First-principles data

r2SCAN+rVV10 gives bismuth oxide iodate (BiO(IO3)) [Pca21, No. 29] a volume of 14.7 Å³ per atom. Measurements on it find a volume of 14.96 Å³/atom (296 K, diffraction).
PBE0 gives γ-cuprous iodide a TO phonon at Γ of 123 cm⁻¹. Experimentally, it has a zone-centre TO phonon of 126 cm⁻¹ (zincblende, k = 0).
HSEsol gives cubic aluminium phosphide a bulk modulus of 93 GPa. In experiments on AlP (F-43m), the bulk modulus is 95 GPa.
AM05 gives hcp thallium metal a lattice constant a of 3.484 Å and a lattice constant c of 5.522 Å. In experiments on it, a = 3.46, c = 5.53 Å (hexagonal).
BEEF-vdW predicts that RbPb2Br5 [I4/mcm, No. 140] has a volume of 36.0 Å³ per atom. When it is measured, the volume is 32.05 Å³/atom (diffraction).
revPBE+D3 predicts that BaSi2O5 [Pnma] has a volume of 15.1 Å³ per atom. In the lab, it shows a volume of 15.05 Å³/atom (diffraction).
PBE+D3 gives Y3Fe5O12 [Ia-3d] an elastic constant C33 of 241 GPa, an elastic constant C44 of 66.8 GPa and an elastic constant C66 of 66.8 GPa. As measured, it has a C44 of 76.6 GPa (298 K, ultrasonic velocities).
DFT-HSE06 gives lead bromofluoride (PbBrF) [P4/nmm, No. 129] a calculated least direct gap of 3.59 eV.
OFR2 predicts that A15 Ti3Au has a volume of 16.1 Å³ per atom. In the lab, it shows a volume of 16.54 Å³/atom (diffraction).
DFT-PBE predicts that barium manganese trioxide (BaMnO3) [P63mc, No. 186] (remark: the highest polar mode's) has a TO phonon at Γ of 645 cm⁻¹.
r2SCAN0 gives anatase titania [I41/amd, No. 141] (remark: the highest polar mode's) a TO phonon at Γ of 443 cm⁻¹.
rev-vdW-DF2 predicts that perovskite KCuF3 [I4/mcm] (remark: in its own antiferromagnetic order) has a net moment of 0.00 μB per atom.